First-principles data

According to GGA-PBE, ordered Sn₀.₅Si₀.₅C in P6₃mc has a CBM effective mass of 0.32 m₀.
At the GGA-PBE level, Cr₂HfN₄Ti in P2/m shows a lattice parameter along the a axis of 5.066 Å, a b-axis lattice constant of 3.086 Å, a unit cell dimension c of 5.325 Å, a mass per unit volume of 8.232 g/cc, a ⟨dNN⟩ of 2.112 Å and a ∠(a, c) of the conventional cell of 110.6 degrees.
According to PBE+D4, As₂SeTe₂ in R3m (remark: doubtful: the gap is so narrow that the bands may be inverted) has a mh* (harmonic average over directions) of 0.033 m₀.
At the MACE-MPA-0 (machine-learned potential) level, Al₃Co₃TaTi in Pmm2 shows a lowest optical-branch frequency at the BZ center (negative for an imaginary mode) of 41.32 1/cm.
According to GGA-PBEsol, IrPt₃Si₄ in Pm (uniaxially strained by -3% along [001]) has a D(E) averaged from about 0.2 eV below to about 0.2 eV above EF of 0.215 states/eV per atom, a strain energy Es of 9.626 meV per atom and a uniaxial stress (tension positive) of -6.855 GPa.
According to GGA-PBEsol, CGe₂Pb₃ in Cm has a D(E) averaged from about 0.4 eV below to about 0.4 eV above EF of 0.277 states/eV per atom.
At the GGA-PBEsol level, Al₅N₆Sc in C2/m (uniaxially strained by +2% along [010]) shows a mean atomic volume of 8.9 Å3/atom.
At the GGA-PBEsol level, MgTa2O6 in P42/mnm (at 12 GPa) shows a static dielectric constant ε0 of 26.2. Experiment gives MgTa2O6 (P42/mnm) at ambient pressure a static permittivity of 30.3 (ceramic, at microwave frequency).
According to r2SCAN+D3(BJ), GeHg₂O₅Sn in P3m1 (external pressure of 4.5 GPa) has a volume strain εV of -7.550 %.
At the GFN1-xTB (tight binding) level, C₇GeSi₇Sn in P3m1 shows a bulk modulus B0 of 173 GPa.
According to r2SCAN+rVV10, Li₂O₈Pd₃Se in R-3m has a ΔHf of -0.88 eV atom⁻¹.
According to PBE+U, Gd₂O₄Sr in Pnma has a lattice parameter along the a axis of 10.27 Å, a b-axis lattice constant of 3.492 Å and a unit cell dimension c of 12.18 Å. As measured, it has a = 10.123, b = 3.472, c = 12.048 Å (diffraction, on the paper's own axes).
At the GGA-PBEsol level, AlAsP₂Sb₂ in P3m1 (remark: doubtful: it includes the strain energy of another functional's geometry) shows a ΔHf of 0.04 eV atom⁻¹.
According to GW (G0W0@PBE), cubic barium metatitanate in Pm-3m has a computed energy gap of 2.92 eV. Experiment gives BaTiO3 (Pm-3m) a band gap of 3.41 eV (thermal gap from high-temperature equilibrium conductivity (above 600 C), conductivity minimum vs PO2).
At the HSE06 hybrid DFT level, dihydrogen monoxide in P4₂nm (under uniaxial strain of +3.6% in the [001] direction, other dimensions fixed) shows a computed energy gap of 7.46 eV. As measured, unstrained H2O (ice, P63/mmc) has an optical gap of 7.4 eV (ultraviolet absorption edge).
According to CHGNet 0.3.0 (machine-learned potential), tetragonal zirconium(IV) oxide (-2.4% (001) biaxial strain) has a mean atomic volume of 11.4 Å3/atom. As measured, unstrained ZrO2 (P42/nmc) has a volume of 11.16 Å³/atom (diffraction).
According to PBE+D3(BJ), PtSSe in P21/m has a bulk modulus B0 of 64 GPa.
At the DFT-LDA level, Ge₂Sc₂Se₅ in P-3m1 shows a mh* (harmonic average over directions) of 0.663 m₀.
At the PET-OMat-S (machine-learned potential) level, GeSi₃Ti₂W₂ in Pmm2 (-1% (010) biaxial strain) shows a strain energy Es of 2.019 meV per atom and a direction-averaged in-plane stress σip (positive for tension) of -2.320 GPa.
According to GGA-PBEsol, B2 caesium bromide has an energy difference ΔE vs. the rock salt (B1) structure of 5.64 meV per atom.
At the PBE+D3(BJ) level, 1T-stannic selenide in P-3m1 shows a ΔHf of -0.37 eV atom⁻¹. Experimentally, it has a formation enthalpy of -124.7 kJ/mol (298 K).
According to MACE-MPA-0 (machine-learned potential), BaBiClMg in P4/nmm (external pressure of 0.5 GPa) has a mean atomic volume of 36.3 Å3/atom.
At the r2SCAN meta-GGA level, F₅Fe₄Se₃ in Cmcm (remark: not the ground state) shows a magnetic moment of 1.31 μ_B/atom.
At the GW (G0W0@PBE) level, Mg2ZnO3 in P-3m1 (+2% uniaxial strain along [0001]) shows a computed energy gap of 4.67 eV.